First-principles data

With r2SCAN meta-GGA, we obtain for LaCo₂Ge₂ [I4/mmm] a largest atomic magnetic moment of 1.15 Bohr magnetons, a Js of 0.00 T, an abs(P(EF)) of 0.00 % and an E(lowest non-FM order) − E(FM) of -24.9 meV per magnetic atom.
With r2SCAN meta-GGA, we obtain for LuSc3Mn4Si4 [Pm] a largest atomic magnetic moment of 3.44 Bohr magnetons, a Js of 0.00 T, an abs(P(EF)) of 0.00 % and an E(lowest non-FM order) − E(FM) of -126 meV per magnetic atom.
Calculations on Ba₂YbTaO₆ [Fm3̄m] with r2SCAN meta-GGA (remark: the magnetic order is undecided) yield a largest atomic magnetic moment of 0.94 Bohr magnetons, a Js of 0.08 T and an E(lowest non-FM order) − E(FM) of 0.0 meV per magnetic atom.
With r²SCAN+U, we obtain for Li3FeCr2O6 [C2/m] a largest atomic magnetic moment of 3.97 Bohr magnetons, a Js of 0.00 T and an E(lowest non-FM order) − E(FM) of -44 meV per magnetic atom.
With r2SCAN meta-GGA, we obtain for Hf2Co3Ni4 [C2/m] a largest atomic magnetic moment of 1.63 Bohr magnetons, a Js of 0.00 T, an abs(P(EF)) of 0.00 % and an E(lowest non-FM order) − E(FM) of -9 meV per magnetic atom.
Calculations on wolframite-type manganese molybdate with r2SCAN meta-GGA yield a largest atomic magnetic moment of 3.96 Bohr magnetons, a Js of 0.00 T and an E(lowest non-FM order) − E(FM) of -35 meV per magnetic atom.
Calculations on TiNi (nitinol) [I4/mmm] with r2SCAN meta-GGA yield a largest atomic magnetic moment of 0.96 Bohr magnetons, a Js of 0.00 T, an abs(P(EF)) of 0.00 % and an E(lowest non-FM order) − E(FM) of -17 meV per magnetic atom.
With r2SCAN meta-GGA, we obtain for LuMn₂Ge₂ [I4/mmm] a largest atomic magnetic moment of 3.37 Bohr magnetons, a Js of 0.00 T, an abs(P(EF)) of 0.00 % and an E(lowest non-FM order) − E(FM) of -35 meV per magnetic atom. Experiment gives LuMn2Ge2 (I4/mmm) an ordered moment of 2.32 μB (polycrystal, for Mn, 2 K, neutron powder diffraction).